Computed values

Formula & Space group & System & Method & Remark & Highest Γ-point phonon frequency [cm^-1] & experiment \\
\hline
orthorhombic CdZrO$_{3}$ & Pnma & - & MACE-MPA-0 (machine-learned potential) & without LO-TO splitting & 706 & - \\
monoclinic La$_{2}$V$_{2}$Si$_{3}$ & C2/m & - & PET-OMat-S (machine-learned potential) & without LO-TO splitting & 413 & - \\
MgHfO3 & P4mm & - & GGA-PBEsol & without LO-TO splitting & 654 & - \\
trigonal CaMnF$_{6}$ & P312 & - & PBEsol+U & without LO-TO splitting & 599 & - \\
rhombohedral Mg$_{2}$CdGe$_{4}$O$_{7}$ & R3m & - & MACE-MPA-0 (machine-learned potential) & without LO-TO splitting & 538 & - \\
K5AuCl4 & C2/m & - & PET-OMAD-S+D3(BJ) (machine-learned potential) & without LO-TO splitting & 169 & - \\
rhombohedral Al$_{2}$SbBi & R-3m & - & PET-OMat-S (machine-learned potential) & without LO-TO splitting & 245 & - \\
Y4FeZn3 & P4/mmm & - & r²SCAN & without LO-TO splitting & 161 & - \\
orthorhombic Al$_{4}$ZrTiO$_{10}$ & Amm2 & - & SevenNet-l3i5 (machine-learned potential) & without LO-TO splitting & 843 & - \\
rhombohedral SrCa$_{2}$Cu$_{9}$ & R-3m & - & MACE-MPA-0 (machine-learned potential) & without LO-TO splitting & 201 & - \\
trigonal In$_{5}$AlN$_{4}$Sb$_{2}$ & P3m1 & - & PET-OMAD-S (machine-learned potential) & without LO-TO splitting & 734 & - \\
orthorhombic Ba$_{3}$SiAlSn$_{2}$ & Imm2 & - & PET-MAD-S 1.6 (machine-learned potential) & without LO-TO splitting & 377 & - \\
Mn2AlIn & P4/mmm & - & HSE & without LO-TO splitting & 230 & - \\
orthorhombic LaY$_{2}$RhPd$_{2}$Al$_{3}$ & Amm2 & - & MACE-MPA-0 (machine-learned potential) & without LO-TO splitting & 281 & - \\
orthorhombic YAgAl & Imm2 & - & GGA-PBEsol & without LO-TO splitting & 288 & - \\
monoclinic LaSc$_{3}$As$_{4}$S$_{4}$ & Pm & - & MACE-MPA-0 (machine-learned potential) & without LO-TO splitting & 303 & - \\
Cu3PS4 & I-42m & - & GGA-PBEsol & without LO-TO splitting & 458 & Cu3PS4 (Pmn21): highest zone-centre phonon = 539 cm⁻¹ (298 K, A' mode, IR and Raman) \\
C20H14N2O8 & P-1 & at 2 GPa & r2SCAN+D3(BJ) & without LO-TO splitting & 3244 & - \\
tetragonal Pt$_{5}$NiPdSi$_{2}$ & I-4m2 & - & PET-OMat-S (machine-learned potential) & without LO-TO splitting & 395 & - \\
trigonal CaSn$_{2}$S$_{3}$ & P-3m1 & - & SevenNet-0 (machine-learned potential) & without LO-TO splitting & 265 & - \\
UAuGa & P63/mmc & - & SevenNet-0 (machine-learned potential) & without LO-TO splitting & 144 & - \\
orthorhombic Ga$_{2}$Al$_{4}$P$_{3}$Sb$_{3}$ & Pmm2 & - & PET-MAD-S 1.6 (machine-learned potential) & without LO-TO splitting & 407 & - \\
cubic Ni$_{3}$AuO & Pm-3m & - & PET-MAD-S 1.6 (machine-learned potential) & without LO-TO splitting & 508 & - \\
monoclinic Ge$_{3}$Si$_{7}$ & Cm & - & PET-OMat-S (machine-learned potential) & without LO-TO splitting & 482 & Ge3Si7 (alloy, Fd-3m): highest zone-centre phonon = 499 cm⁻¹ (film, Raman) \\
tetragonal Cr$_{3}$Mn$_{4}$ & I4/mmm & - & MEAM (force field) & without LO-TO splitting & 241 & - \\
orthorhombic BeZn$_{2}$SSe$_{2}$ & Imm2 & - & GGA-PBEsol & without LO-TO splitting & 525 & - \\
tetragonal W$_{2}$NbGe$_{2}$ & P4/mbm & - & SevenNet-l3i5 (machine-learned potential) & without LO-TO splitting & 246 & - \\
tetragonal CuInBr$_{4}$ & I-4 & - & GGA-PBEsol & doubtful: two programs disagree under PBEsol; without LO-TO splitting & 216 & - \\
cubic Au$_{7}$Al & Fm-3m & - & GGA-PBEsol & without LO-TO splitting & 188 & - \\
MnAl4 & I4/m & - & PET-OMat-S (machine-learned potential) & without LO-TO splitting & 377 & - \\
tetragonal Al$_{2}$GeSe & I-42d & - & SevenNet-0 (machine-learned potential) & without LO-TO splitting & 305 & - \\
CdLi2SiTe4 & I-42m & - & vdW-DF-cx & without LO-TO splitting & 374 & - \\